| Formula | Space group | System | Functional | Remark | Result | expt. |
|---|---|---|---|---|---|---|
| tetragonal BeAs2 | I41/amd | - | r²SCAN | - | net spin moment 0.0 μB per atom | - |
| tetragonal La4AuSbO4 | P4/mmm | - | r²SCAN | - | formation energy -2.9 eV/atom | - |
| LiBeAlF6 | P1 | - | r²SCAN | - | V/N 12 Å3/atom | - |
| rhombohedral KTlNb2O6 | R3m | - | r²SCAN | - | V/N 13 Å3/atom | - |
| Sc2ZrO5 | P-1 | - | r2SCAN, of the electrons alone, at long wavelengths | - | refraction index 2.128; optical anisotropy Δn 0.032 | - |
| rhombohedral BiCuS2 | R-3m | - | derived from a calculation of effective masses (r2SCAN on HSE06's structure, without spin-orbit coupling) | - | n-type Fermi surface complexity factor Nv*K* 4.3 | - |
| hexagonal Li2Th3Si3H | P-62m | - | r²SCAN | - | theoretical density 7.02 g/cm3; atomisation energy per atom 4.64 eV/atom; N(EF) 0.406 per eV per atom | - |
| Bi2Ti4O11 | C2/c | - | r²SCAN | - | optical dielectric constant 6.03; min. optical phonon freq. (Γ point) 45 1/cm; maximum phonon frequency ω_max at Γ (with NAC) 957 1/cm; average polar-mode frequency ⟨ω⟩ 101 1/cm | - |
| orthorhombic Be2AlB4 | Immm | - | r²SCAN | - | V/N 8 Å3/atom | - |
| monoclinic dysprosium oxide telluride | C2/c | - | r²SCAN | 4f levels left out | calculated energy gap 1.9 eV | - |
| orthorhombic aluminium orthovanadate | Cmcm | - | HSE06 | - | calculated energy gap 4.8 eV | - |
| LiNbO3-type lithium metatantalate | - | - | at 0 K, r2SCAN+rVV10 | - | largest component of the clamped Pockels tensor 24.08 pm/V; clamped Pockels figure of merit n³r maximised over direction 243.3 pm/V; maximum ratio of clamped n³r to the dielectric constant in the field direction 7.41 pm/V | - |
| orthorhombic AgHgSBr | Pmma | - | HSE06 | - | calculated minimum direct band gap 2.69 eV | - |
| orthorhombic Ca3AsN | - | - | r²SCAN | - | theoretical density 3.26 g/cm3; energy relative to competing phases -132 meV/atom; atomisation energy per atom 4.08 eV/atom | - |
| rhombohedral KScSeS | R3m | - | r2SCAN+rVV10, with polar phonons by Feynman's polaron | - | m_pol* (large hole polaron) 0.877 m_e | - |
| trigonal Mg2Ga2Se4S | P-3m1 | - | rev-vdW-DF2 | - | net spin moment 0.0 μB per atom | - |
| orthorhombic CsCu4P2 | Cmmm | - | r²SCAN | - | smallest principal value of the plasma frequency tensor 1.20 eV; largest plasma energy ħω_p along any direction 4.97 eV; Fermi velocity (RMS average) 6.31 10⁵ m/s; ρλ product 20.0 10⁻¹⁶ Ω m²; ρ0λ along the optimal transport axis 13.9 10⁻¹⁶ Ω m²; ρ × λ (worst-case axis) 111.3 10⁻¹⁶ Ω m² | - |
| Ca3SbN | R-3m | - | r²SCAN | - | hole effective mass in the heaviest direction 0.48 m_e; energy separation to the next band at the valence band maximum 0.23 eV; minimum energy separation to the next conduction band for states near the CBM 0.00 eV; smallest energy separation to the next band among states near the valence band maximum 0.18 eV; magnitude of the exchange splitting of the conduction band edge 0.00 eV; energy separation between the VBM and the opposite-spin valence band edge 0.00 eV | - |
| PbO | P4/nmm | - | HSE06 | - | calculated minimum direct band gap 2.97 eV | smallest direct gap = 2.84 eV (300 K, optical absorption) |
| CsCl-type IrAl | - | - | phonons alone in PBEsol, at 300 K, with spin-orbit coupling | - | phonon-limited electrical resistivity at 300 K including spin-orbit coupling 4.66 μΩ-cm; electron mean free path λ at 300 K (with SOC) 86.4 nm | - |
| hexagonal yttrium sesquioxide | P-3m1 | temperature: 600 | r²SCAN | - | four-phonon scattering rate of heat-carrying phonons normalized to their total rate at 600 K (Boltzmann equation, r2SCAN functional) 20 %; Λ50 at 600 K (phonon BTE, r2SCAN) 4.6 nm | - |
| cubic RbAgTe | P213 | - | r²SCAN | - | hole effective mass in the heaviest direction 1.33 m_e; DOS effective mass md* for holes 6.42 m_e; energy separation to the next band at the valence band maximum 0.33 eV; smallest energy separation to the next band among states near the valence band maximum 0.00 eV | - |
| monoclinic GdHS2 | P21/m | - | r²SCAN | - | net spin moment 0.0 μB per atom | - |
| Y2ZnSi3 | P-6m2 | - | PBEsol | - | net spin moment 0.0 μB per atom | - |